DFT results

formula & symmetry & case & theory & remark & result & observed \\
\hline
La2O2Se & P-3m1 & - & PBEsol & - & unit-cell parameter a 4.050 angstrom; length of lattice vector c 7.097 angstrom & a = 4.07, c = 7.124 Å (diffraction) \\
Li$_{3}$LaCSe & P3m1 & (11$\bar{2}$0) slab, slab thickness = 10.1 Å & PBE & - & calculated lowest direct band-gap energy E$_{dir}$ 1.185 eV & - \\
tin germanide SnGe$_{3}$ & P3m1 & - & PET-OMAD-S (machine-learned potential) & - & ΔH$_{f}$ 0.0 eV per atom & - \\
In3Al3As5P & Cm & - & PET-OMAD-S (machine-learned potential) & - & cell volume per atom 25 Å3/atom & - \\
dhcp cobalt & P6$_{3}$/mmc & (10$\bar{1}$0) slab, slab thickness = 6.5 Å & PET-OMat-S (machine-learned potential) & - & surface formation energy 2.3 J/m² & Co (phase not stated): mean surface energy 2.282 J/m² (high temperature, printed temperature unit doubtful) \\
cuprite cuprous oxide & - & - & HSE03 & - & calculated band-gap energy 1.7 eV & band gap 2.17 eV (0 K, direct) \\
titanium tin oxide TiSnO$_{4}$ & Pmn2$_{1}$ & (100) slab, slab thickness = 9.2 Å & rigid-ion Morse (force field) & - & surface formation energy 2.2 J/m² & - \\
Ni-Fe compound NiFe & Cmmm & Cr atom occupying a Fe lattice site (site 1 of 2), substitution level 1/18 & PBE & doubtful & unit-cell parameter a 3.591 angstrom; unit cell dimension b 10.71 angstrom; length of lattice vector c 3.541 angstrom; average bond length at the dopant site (12 nearest neighbors) 2.517 angstrom; ΔV$_{atom}$/V$_{atom}$ -0.166 % & - \\
WMoAl10 & P312 & Ga substituting for Al (site 2 of 5), 1 in 30 & r2SCAN & - & density of states N(E) averaged over approximately E$_{F}$ ± 0.4 eV 0.174 states/eV per atom & - \\
Ca$_{6}$BiSiN$_{2}$ & Fm$\bar{3}$m & neutral Bi-on-Si antisite, calculated in a cell of 40 atoms & rev-vdW-DF2 & - & density of states N(E) averaged over approximately E$_{F}$ ± 0.4 eV 0.397 states/eV per atom & - \\
rubidium gold oxide RbAuO & I4/mmm & (110) slab, slab thickness = 7.0 Å & PBEsol & - & surface formation energy 0.2 J/m² & - \\
Zr-Co-Bi compound ZrCoBi & F$\bar{4}$3m & (110) slab, slab thickness = 11.0 Å & PET-OMat-S (machine-learned potential) & - & surface formation energy 1.4 J/m² & - \\